* monoclinic Y₄GaPS₂ [P2/m]: r2SCAN-L calculated energy band gap 0.0 eV
* 2H-InAs, ε_biax = -4.5% in the (0001) plane, all other strains zero: r2SCAN+D4 calculated energy band gap 0.4 eV; vs measured: InAs (wurtzite, P63mc): band gap 0.44 eV (nanostructure, 300 K, polarized photocurrent spectroscopy)
* rhombohedral V₂CGe [R3m]: r2SCAN+SOC calculated energy band gap 0.0 eV; vs measured: V2CGe (MAX phase, P63/mmc): band gap 0 eV (a metal, no gap)
* tetragonal Ta₂Se [P4/nmm], ε_biax = +3% in the (001) plane, all other strains zero: LDA calculated energy band gap 0.0 eV; vs measured: unstrained Ta2Se (P4/nmm): band gap 0 eV (a metal, no gap)
* monoclinic VMoWS₄ [Cm]: HSE06 (remark: not the ground state) calculated energy band gap 0.0 eV
* MnNiCu2 [I-4m2]: LDA calculated energy band gap 0.0 eV
* Zn2SnO4 [Cmmm]: HSE06 calculated energy band gap 2.5 eV
* Cs2RhF5 [P4/mmm]: HSE06 calculated energy band gap 2.6 eV
* rock-salt MgSe: PBE0 calculated energy band gap 3.4 eV; vs measured: MgSe (zinc blende, F-43m): band gap 4.05 eV (300 K)
* rhombohedral Mo₂SSe₂Te [R3m], biaxial ε∥ = -2.4%, (0001) plane: HSE06+D3(BJ) calculated energy band gap 1.3 eV
* In4AlSb4As [Imm2]: PBEsol calculated energy band gap 0.0 eV
* tetragonal SrMgZn₅ [I-4m2]: HSE06 calculated energy band gap 0.0 eV